Computed values

B2 potassium hydride, +1.2% (001) biaxial strain by r2SCAN (remark: doubtful) -> volume per atom 19.6 Å3/atom; vs lab value: unstrained KH (Fm-3m): volume = 23.15 Å³/atom (diffraction)
Co1 Gd1 Ge3 [Fmm2, no. 42] by r2SCAN -> net magnetic moment μ 1.39 μB/atom
Hg2Mg3S5 [R3m] by r2SCAN -> calculated density 4.392 g cm⁻³, nearest-neighbor distance averaged over all atoms 2.476 Å, a 4.091 Å, lattice parameter c 49.65 Å, ⟨dNN⟩ (Mg site, 4-fold coordination) 2.466 Å
Pt2 Ru1 [I4/mmm, no. 139] by PET-OMAD-S (machine-learned potential) -> formation energy from the elements 0.18 eV per atom